Simulation summary

formula & symmetry & theory & formation enthalpy [eV/atom] & measured \\
\hline
La2Zr2O7 & Fd-3m & PBEsol & -3.57 & formation enthalpy -4102 kJ/mol (powder, 298 K, high-temperature oxide melt drop solution calorimetry) \\